DFT results

compound	space group	case	method	remark	computed band-gap energy [eV]	lab value
FeCo4Ni8	C2/m	(001) surface, 10.1 Å film	HSE	-	0.00	-
Pt2Ga2Al intermetallic	No. 164	(10-10)-oriented surface, 11.0 Å film	HSE12	-	0.00	-
Ba2Ni3PdP8 (barium nickel palladium phosphide)	No. 115	-	r²SCAN	-	0.00	-
SnZnHg2S4 (tin zinc mercury sulfide)	No. 111	-	evGW0@PBEsol	-	0.75	-
L12 UIr3	-	(1 1 1)-oriented surface, 9.2 Å film	MVS	-	0.00	bulk UIr3 (AuCu3 type, Pm-3m): band gap 0 eV (a metal, no gap)
Co2Pt2Ni3 intermetallic	No. 166	(11-20)-oriented surface, 5.2 Å film	GGA-PBEsol	-	0.00	-
Zr2NiCu intermetallic	No. 11	-	HSE	-	0.00	-
HfTi2Al4 intermetallic	No. 139	(1 0 1)-oriented surface, 12.4 Å film	HSE	-	0.00	-
ordered Cd0.5Zn0.5S0.5Se0.5	No. 31	(1 1 0)-oriented surface, 14.0 Å film	HSE	-	2.47	Cd0.5Zn0.5S0.5Se0.5 (wurtzite, P63mc): band gap 2.45 eV (film, 300 K, optical transmission)
Ba2CdB2O6	-	(100) film, about 8 Å thick, with Ca for the outermost Ba	r²SCAN	-	3.05	-
SrMg2O3 (strontium magnesium oxide)	No. 71	(1 0 0)-oriented surface, 10.0 Å film	HSE	-	3.61	-
Y3C (yttrium carbide)	No. 166	(11-20)-oriented surface, 8.9 Å film	HSE	-	0.00	-
Ta2WAl	P4/mmm	(110) surface, 4.7 Å film	HSE	-	0.00	-
Mn2Pt2Ni7 intermetallic	No. 12	-	DFT-LDA	-	0.00	-
Y4Zn3Al	R-3m	-	HSE	-	0.00	-
KCN	Cc	(010) surface, 10.9 Å film	optB86b-vdW	-	4.75	-
FeCo6Pd intermetallic	No. 156	(11-20)-oriented surface, 5.0 Å film	HSE12	-	0.00	-
Ge2 Rh5 Si1	No. 55	(1 0 0)-oriented surface, 8.1 Å film	rev-vdW-DF2	-	0.00	-
Ca2ScBiO6 (calcium scandium bismuth oxide)	No. 14	(0 1 0)-oriented surface, 8.6 Å film	GGA-PBEsol	-	1.12	-
caesium hexafluorotitanate (Cs2TiF6)	No. 225	(1 1 0)-oriented surface, 6.4 Å film	r2SCAN+D3(BJ)-ATM+SOC	-	5.63	-
RhCoHgAl intermetallic	No. 216	-	PBEsol+DMFT	-	0.00	-
BaMg2AuZn intermetallic	No. 107	-	optB88-vdW	-	0.00	-
Sc2PtRh7In6 intermetallic	No. 6	-	HSE	-	0.00	-
ordered HfTa0.5Nb0.5O4	No. 35	(0 1 0)-oriented surface, 10.2 Å film	r²SCAN	-	0.00	-
CrB-type LaGa	-	(1 0 0)-oriented surface, 6.7 Å film	HSE	-	0.00	-
S4 Se2 Sn3	No. 2	isolated sheet, 1 layer	HSE06@PBE	-	2.05	-
Ba2NiF6 (barium nickel fluoride)	No. 164	-	HSE12s	-	8.52	-
VWGe4 (vanadium tungsten germanide)	No. 123	(1 1 0)-oriented surface, 9.3 Å film	HSE	-	0.00	-
CaNi4Ge6	I-42m	(001) surface, 8.7 Å film	MVS	-	0.00	-
WNi3 intermetallic	No. 194	-	HSE	-	0.00	-
NbAu4	I4/mmm	(001) surface, 10.2 Å film	r²SCAN	-	0.00	-
Cl2 H3 Rb5	No. 12	(0 1 0)-oriented surface, 6.5 Å film	HSE12s	doubtful: the cells may differ in a second way, such as a distortion that only some of them made, so their differences needn't come from the stated change	3.36	-